Crystal; Space group; System; measured; Method; Remark; Result
intermetallic CoNiCu(110); Imm2, no. 44; 10.1 Å film; -; revPBE; doubtful: it includes the strain energy of another functional's geometry; surface energy γ 1.49 J m-2
Cs2KRbS6; Cm; (010) surface, 7.6 Å film; -; vdW-DF-cx; -; valence band maximum below the vacuum level 4.04 eV
MgGeO3(001); C2/m, no. 12; 11.8 Å film; -; DFT-PBE; -; "nearest-neighbor distance averaged over all atoms 1.885 Å; distance between the top and bottom atomic planes of the slab 10.32 Å; shortest interatomic contact 1.813 Å"
tungsten molybdenum silicide W2MoSi6; C222, no. 21; -; -; DFT-PBE; -; "unit-cell edge length a 4.612 Å; b-axis length 7.998 Å; c 6.633 Å; calculated density 8.580 g/cm3; nearest-neighbor distance averaged over all atoms 2.572 Å; shortest interatomic contact 2.566 Å"
Ga2NP; P3m1; (11-20) surface, 5.3 Å film; -; CHGNet 0.3.0 (machine-learned potential); -; surface energy γ 0.27 J m-2
CdSiCl6; R3, no. 146; 2D sheet, 2 layers; -; hybrid DFT (HSE06); doubtful; valence band maximum below the vacuum level 8.49 eV
Pt2GeSi(010); Pmc21, no. 26; 6.0 Å film; -; DFT-PBEsol; -; electronic density of states near the Fermi level (within about 0.2 eV) 0.538 states/eV per atom
intermetallic Li4Rh2ZnPb; R3m, no. 160; neutral Zn-on-Li antisite defect (ZnLi) (site 4 of 4), 32-atom cell; -; DFT-PBEsol; -; "mean outward relaxation of the nearest neighbours around the defect -0.013 Å; largest displacement of a host atom 0.220 Å"
intermetallic WMoAl10; P312, no. 149; -; -; DFT-PBE; doubtful: the average over energy may be far from the value at the Fermi level itself, and can even change the other way; electronic density of states near the Fermi level (within about 0.4 eV) 0.197 states/eV per atom
orthorhombic RuB2(100); -; 11.4 Å film; -; DFT-PBEsol; -; "nearest-neighbor distance averaged over all atoms 1.897 Å; distance between the top and bottom atomic planes of the slab 9.832 Å; shortest interatomic contact 1.705 Å"
C40 CrSi2(0001); -; 10.6 Å film; CrSi2 (C40, P6222): work function = 3.9 eV; DFT (r2SCAN); doubtful; work function 4.21 eV
intermetallic CaAg(001); Cmcm, no. 63; 9.1 Å film; -; DFT (r2SCAN); -; "nearest-neighbor distance averaged over all atoms 2.960 Å; distance between the top and bottom atomic planes of the slab 6.821 Å; shortest interatomic contact 2.804 Å"
Pb4SO3; Pm; -; -; rVV10; -; formation energy -0.95 eV/atom
FePS3; -; 2D sheet; -; DFT-PBEsol; -; valence band maximum below the vacuum level 4.91 eV
intermetallic HfNiAl; P-62m, no. 189; -; -; DFT-PBE; doubtful: it includes the strain energy of another functional's geometry; formation energy -0.64 eV/atom
Bi2Sb2Se3Te3; -; neutral missing Se atom (VSe) (next to 3 Bi and 3 Sb) in a sheet, 20-atom cell; -; HSE06@PBE; -; valence band maximum below the vacuum level 5.36 eV
Ge3Si5; R3m; neutral Si-on-Ge antisite (site 3 of 3), 32-atom cell, Si-rich; -; PW91; doubtful: it includes the strain energy of another functional's geometry; energy of formation 0.00 eV
Ge2SSe; Pmc21; sheet, 1 layer; -; DFT (r2SCAN); doubtful: it includes the strain energy of another functional's geometry; cleavage energy Ecl 0.25 J m-2
gallium nitride GaN; -; (10-10) surface, 5.5 Å film; -; DFT-PBEsol; -; surface energy γ 1.62 J m-2
Ni2AlSb; Pmm2; (110) surface, 4.8 Å film; -; DFT-PBE; -; work function 4.40 eV
Ba6SiGeI4; Fdd2, no. 43; -; -; DFT-PBE; -; bulk modulus B0 18 GPa
HfGeO4(100); Cmmm, no. 65; 13.1 Å film; -; DFT-PBEsol; -; electron affinity 6.70 eV
Heusler Co2VSi(110); -; 8.0 Å film; -; DFT-PBE; -; work function 4.67 eV
intermetallic Ru7Rh3; P-6m2, no. 187; Pt at the Rh position (PtRh) (next to 12 Rh), 11.1% Pt; -; LAK; -; electronic density of states near the Fermi level (within about 0.4 eV) 0.954 states/eV per atom
Si3C(11-20); R3m, no. 160; 6.8 Å film; -; Tersoff (force field); -; surface energy γ 0.97 J m-2
Ca2NI; R-3m, no. 166; neutral missing N atom (VN), 28-atom cell; -; DFT-PBE; doubtful: the moment doesn't fit the electron count, so bands are partly filled on this k-mesh; "computed max. energy gap near EF 0.907 eV; computed HOMO-LUMO gap 0.000 eV"
GeSi3; Amm2, no. 38; neutral missing Si atom (VSi) (next to 4 Si), under +0.75% of biaxial strain in the (11-20) plane, 32-atom cell, Ge-rich; -; DFT-PBE; doubtful: it includes the strain energy of another functional's geometry; energy of formation 3.13 eV
gallium arsenide GaAs; -; neutral Cu interstitial (Cu_i), 32-atom cell, Ga-rich; -; DFT-PBEsol; doubtful; energy of formation 1.92 eV
baddeleyite (ZrO2); -; -; volume = 11.72 Å³/atom (diffraction); PET-MAD-S 1.6 (machine-learned potential); -; average volume per atom 11.8 Å³/atom
Janus SnSSe; P3m1, no. 156; 2D sheet, 1 layer; -; HSE06@PBE; -; computed Eg^dir 2.092 eV
magnesium cadmium sulfide Mg4CdS5; I-4m2, no. 119; (100) surface, 4.0 Å film; -; r2SCAN+rVV10; doubtful: it includes the strain energy of another functional's geometry; surface energy γ 0.63 J m-2
aluminum arsenide AlAs; -; (110) surface, 8.1 Å film; bulk AlAs (cubic, F-43m): band gap = 2.16 eV (indirect); HSEsol; -; computed VBM–CBM gap 1.80 eV